First-principles data

At the WC level, Cd<sub>3</sub>MgCu<sub>2</sub>O<sub>6</sub> (P31m, #157) shows an electronic DOS in a window of about ±0.4 eV centered on the Fermi energy of 0.505 states/eV per atom, a spin polarization P close to the Fermi level of -58.92 % and a largest single-site spin moment (m<sub>max</sub>) of 0.578 μ_B.

According to LDA, TiPt<sub>4</sub>Te<sub>6</sub>Se<sub>4</sub> (P3m1, #156) has an electronic DOS in a window of about ±0.4 eV centered on the Fermi energy of 0.395 states/eV per atom.

According to r2SCAN, OsFe<sub>3</sub>B<sub>8</sub> (Amm2, #38) (at the lattice parameters of OsRu<sub>3</sub>B<sub>8</sub>) has an electronic DOS in a window of about ±0.4 eV centered on the Fermi energy of 0.336 states/eV per atom.

According to PBEsol, WMoS4 (Pm) (-1.2% biaxial strain in the (001) plane) has an electronic DOS in a window of about ±0.4 eV centered on the Fermi energy of 0.301 states/eV per atom.

According to PBE, Au<sub>2</sub>CuSn<sub>3</sub> (C2/m, #12) (+1.5% isotropic strain within the (001) plane) has an electronic DOS in a window of about ±0.4 eV centered on the Fermi energy of 0.389 states/eV per atom, an energy relative to the unstrained structure of 2.851 meV atom⁻¹ and an average in-plane stress (σ<sub>xx</sub> + σ<sub>yy</sub>)/2 (tensile > 0) of 1.520 GPa.

According to AM05, MnCoNi<sub>2</sub> (Pmmm, #47) ([001] axis strained by +1%, remaining dimensions unchanged) has an electronic DOS in a window of about ±0.4 eV centered on the Fermi energy of 1.289 states/eV per atom and a largest single-site spin moment (m<sub>max</sub>) of 2.870 μ_B.

According to PBE, Fe<sub>7</sub>Co<sub>4</sub>Ni<sub>3</sub> (P4/mmm, #123) (-1% [001] uniaxial strain) has an electronic DOS in a window of about ±0.4 eV centered on the Fermi energy of 0.947 states/eV per atom, a spin polarization P close to the Fermi level of -63.39 %, a largest single-site spin moment (m<sub>max</sub>) of 2.783 μ_B, an energy relative to the unstrained structure of 0.172 meV atom⁻¹ and a uniaxial stress (tension positive) of -0.481 GPa.

At the r2SCAN level, Mn3Co2IrGe6 (Cmmm) shows an electronic DOS in a window of about ±0.4 eV centered on the Fermi energy of 0.471 states/eV per atom, a spin polarization P close to the Fermi level of -15.06 % and a largest single-site spin moment (m<sub>max</sub>) of 2.427 μ_B.

At the PBE level, gamma′-Fe4C (Pm-3m) (spins ferromagnetic) shows an electronic DOS in a window of about ±0.4 eV centered on the Fermi energy of 0.980 states/eV per atom, a spin polarization P close to the Fermi level of -51.16 % and a largest single-site spin moment (m<sub>max</sub>) of 3.038 μ_B.

According to r2SCAN+rVV10, Ge<sub>2</sub>SbInTe<sub>5</sub> (P3m1, #156) (+1.2% isotropic strain within the (0001) plane) has an electronic DOS in a window of about ±0.4 eV centered on the Fermi energy of 0.228 states/eV per atom, an energy relative to the unstrained structure of 1.722 meV atom⁻¹ and an average in-plane stress (σ<sub>xx</sub> + σ<sub>yy</sub>)/2 (tensile > 0) of 0.842 GPa.

According to r2SCAN+D3(BJ), Al<sub>4</sub>ZrC<sub>4</sub> (P-3m1, #164) (+4.5% [11-20]/[0001] shear strain) has an electronic DOS in a window of about ±0.4 eV centered on the Fermi energy of 0.103 states/eV per atom.

At the GFN1-xTB (tight binding) level, WSe3 (P6/mmm) shows an electronic DOS in a window of about ±0.4 eV centered on the Fermi energy of 0.519 states/eV per atom.

At the SCAN level, Mg<sub>10</sub>GeBi (C2, #5) (remark: doubtful: the k-mesh, or the interpolation on it, may be too coarse) shows an electronic DOS in a window of about ±0.4 eV centered on the Fermi energy of 0.420 states/eV per atom.

At the LDA level, Ag<sub>12</sub>Sn<sub>3</sub>Sb (Pmm2, #25) (remark: doubtful) shows an electronic DOS in a window of about ±0.4 eV centered on the Fermi energy of 0.259 states/eV per atom.

According to LDA, Mn<sub>3</sub>S<sub>2</sub>Se (I-4m2, #119) (spin polarization neglected) has an electronic DOS in a window of about ±0.4 eV centered on the Fermi energy of 1.198 states/eV per atom.

According to PBE, HfW<sub>2</sub>Mo<sub>3</sub>C<sub>6</sub> (P3m1, #156) has an electronic DOS in a window of about ±0.4 eV centered on the Fermi energy of 0.348 states/eV per atom.

At the PBE+D3(BJ) level, TaWSe<sub>2</sub>Te<sub>2</sub> (P3m1, #156) (remark: doubtful) shows an electronic DOS in a window of about ±0.4 eV centered on the Fermi energy of 0.466 states/eV per atom.

According to PBEsol, Hf<sub>3</sub>WO<sub>8</sub> (Pmmm, #47) (remark: doubtful) has an electronic DOS in a window of about ±0.4 eV centered on the Fermi energy of 0.391 states/eV per atom.

According to LDA, Ta<sub>2</sub>Mo<sub>2</sub>GeSi<sub>7</sub> (Imm2, #44) has an electronic DOS in a window of about ±0.4 eV centered on the Fermi energy of 0.290 states/eV per atom.

At the PW91 level, Co (Fm-3m) (spins ferromagnetic) shows an electronic DOS in a window of about ±0.4 eV centered on the Fermi energy of 1.138 states/eV per atom, a spin polarization P close to the Fermi level of -67.66 %, a largest single-site spin moment (m<sub>max</sub>) of 1.727 μ_B, a ħω_p (directional average) of 7.454 eV and a ρ<sub>0λ</sub> averaged over transport directions of 4.570 10⁻¹⁶ Ω m². In experiments on Co (P63/mmc), the plasma energy is 3.97 eV (Drude fit by eye to infrared optical constants) and the product of resistivity and mean free path is 12.2 10⁻¹⁶ Ω m² (film, by Fuchs' model, Fuchs-Sondheimer fit of resistivity against thickness). In experiments on Co (cubic close-packed (fcc), nanocrystalline, Fm-3m), the ordered moment is 1.8 μB (film, 21.6 nm, for Co, 300 K, SQUID magnetometry).

At the PBEsol level, rock-salt InSb (Fm-3m) shows an electronic DOS in a window of about ±0.4 eV centered on the Fermi energy of 0.584 states/eV per atom and an energy difference ΔE with respect to the wurtzite phase of 73.70 meV atom⁻¹.

According to PBEsol, WAsSe<sub>4</sub> (I4<sub>1</sub>/a, #88) has an electronic DOS in a window of about ±0.4 eV centered on the Fermi energy of 0.576 states/eV per atom.

According to r2SCAN, MnFeCo<sub>2</sub>Pt<sub>2</sub>Ni<sub>2</sub> (P4/mmm, #123) (+2.4% isotropic strain within the (001) plane) has an electronic DOS in a window of about ±0.4 eV centered on the Fermi energy of 0.687 states/eV per atom, a spin polarization P close to the Fermi level of -52.02 % and a largest single-site spin moment (m<sub>max</sub>) of 3.716 μ_B.

According to PBEsol, ReCrO<sub>4</sub> (Immm, #71) has an electronic DOS in a window of about ±0.4 eV centered on the Fermi energy of 0.341 states/eV per atom, a spin polarization P close to the Fermi level of -10.33 % and a largest single-site spin moment (m<sub>max</sub>) of 2.718 μ_B. Experimentally, ReCrO4 (C2/m) has an ordered moment of 1.91 μB (for Cr, 2 K, neutron powder diffraction).